DFT results

Crystal  Symmetry  System  lab value  Method  Remark  Computed band gap [eV]
α-silicon nitride  -  [0001], [11-20] shear strain component = +3.6%  unstrained Si3N4 (P31c): optical gap 5.6 eV (powder, diffuse reflectance edge)  DFT-HSE06  -  6.08
C12H24N2Te2  P-1  -  -  MN12-SX  -  1.73
Mg2Hf2Sc  I4/mmm  -  -  DFT-r2SCAN  -  0.00
PbGeAs2  I-42d  -  -  DFT-r2SCAN  doubtful: so small a gap may close between the k-points  0.04
InGaN2  P-3m1  -  In0.5Ga0.5N (alloy, wurtzite, P63mc): band gap 1.75 eV (film, 295 K, optical absorption)  DFT-HSE06  -  1.51
scheelite-type rubidium perrhenate  -  -  -  DFT-HSE06  -  5.82
SrTaO3  I4/mcm  -  -  DFT-PBEsol  -  0.00
V2MoSe6  P-1  P-1 order  -  HSE06+D3(BJ)  -  0.00
Ga5Sb3N7As  P3m1  -  -  TASK  -  0.00
TaMoRuCo4Rh  Amm2  +3% uniaxial strain along [100]  -  DFT-HSE06  -  0.00
CaYB2S6  R-3  -  -  DFT-PBEsol  -  0.00
Ca2V3O8  C2/m  -  -  DFT-PBEsol  -  0.00
Cr4Cu2CN  Pmm2  -1.5% uniaxial strain along [001]  -  PBEsol+DMFT  -  0.00
CuAg3Mo2Te8  F222  (010) plane strained biaxially by +2%, remaining dimensions unchanged  -  rev-vdW-DF2  doubtful: the gap is so narrow that the bands may be crossed or inverted  0.05
CdBi2S4  R-3m  -  -  N12-SX  -  1.69
BaSr3O8  Pmm2  [001], [100] shear strain component = +2.25%  -  evGW0@r2SCAN  -  5.37